First-principles data

## MgTaRu2 (Fm-3m)
DFT (r2SCAN) results
near-Fermi-level density of states (DOS, window half-width ≈ 0.2 eV): 0.716 states/eV per atom
avg. Fermi velocity v_F: 4.247 10⁵ m/s

## CsRbH2Cl4 (I422), pressurized to 1 GPa
BEEF-vdW results
remark: doubtful
hole effective mass (harmonic mean over directions): 1.548 mₑ

## Na3Ag3As2 (R-3m)
PET-OMat-S (machine-learned potential) results
elastic stiffness c44: 9.15 GPa
Poisson's ratio (Voigt–Reuss–Hill average): 0.353
speed of sound (longitudinal, polycrystalline): 3.001 km/s
polycrystalline transverse sound velocity: 1.431 km/s
Debye temperature from elastic constants: 166.3 K

## SbInF6 (R-3), -0.75% (0001) biaxial strain
hybrid DFT (HSE06) results
remark: doubtful: it relaxed to a cell whose proportions differ from the given one's by over 8%
computed direct band gap: 4.803 eV
hole effective mass (harmonic mean over directions): 1.126 mₑ
ΔE vs. the undeformed cell: 0.793 meV/atom
half-trace of the in-plane stress tensor (compression negative): -0.242 GPa

## UPdAs2 (P4/nmm)
HISS results
magnetic moment: 0.43 μB per atom

## KUF6 (R-3)
DFT (PBEsol) results
G_H: 5.84 GPa
Hill-averaged Young's modulus: 15.00 GPa
elastic stiffness c11: 27.50 GPa
elastic stiffness c12: 13.00 GPa
elastic stiffness c13: 3.24 GPa
elastic stiffness c33: 17.13 GPa

## Al (Fm-3m), at 5 GPa
DFT (r2SCAN) results
mean atomic volume: 15.1 Å3/atom
lab value: Al (Fm-3m) at ambient pressure: volume = 16.60 Å³/atom (diffraction)

## Mn3P (P6322)
DFT (r2SCAN) results
remark: not the ground state; doubtful
mean atomic volume: 15.0 Å3/atom
lab value: Mn3P (I-4): volume = 12.13 Å³/atom (diffraction)